We ran DFT (r2SCAN) on Al2B2P3Sb in P3m1 (on the lattice of Al2B2P3As) and found that its density of states within about 0.2 eV of the Fermi level is 0.222 states/eV per atom. When trigonal TiLaSbO₆ in P312, trigonal is calculated with DFT (r2SCAN), the energy of formation is -2.91 eV/atom. We ran optB88-vdW on fcc iridium (-1.5% biaxial strain in the (110) plane) and found that its volume is 14.4 Å³/atom. Experiment gives unstrained Ir (Fm-3m) a volume of 14.15 Å³/atom (diffraction). We ran SevenNet-l3i5 (machine-learned potential) on MgTaNi2 in P4/mmm (remark: without LO-TO splitting) and found that its top optical phonon is 228 cm-1. We ran rSCAN on rhombohedral MnTi₃S₆ in R3̄, rhombohedral and found that its density of states within about 0.2 eV of the Fermi level is 0.338 states/eV per atom, its spin polarisation near the Fermi level is -41.35 % and its largest spin moment on one atom is 3.700 μB. We ran rVV10 on triclinic C₁₆H₁₀ZnN₄O₂ in P1̄, triclinic and found that its hole mass (harmonic mean over directions) is 2.598 m_e. When tetragonal CdCoMnSi in P4mm, tetragonal (+3.6% biaxial strain in the (100) plane) is calculated with DFT (PBEsol), the density of states within about 0.2 eV of the Fermi level is 0.442 states/eV per atom, the mean Fermi velocity is 3.860 10⁵ m/s, the spin polarisation near the Fermi level is -9.66 %, the largest spin moment on one atom is 2.594 μB, the energy relative to the unstrained cell is 27.92 meV/atom and the mean in-plane stress, positive in tension is 9.036 GPa. When rhombohedral Ni₃PO₇ in R3m, rhombohedral is calculated with DFT (r2SCAN), the net moment is 0.00 μB/atom.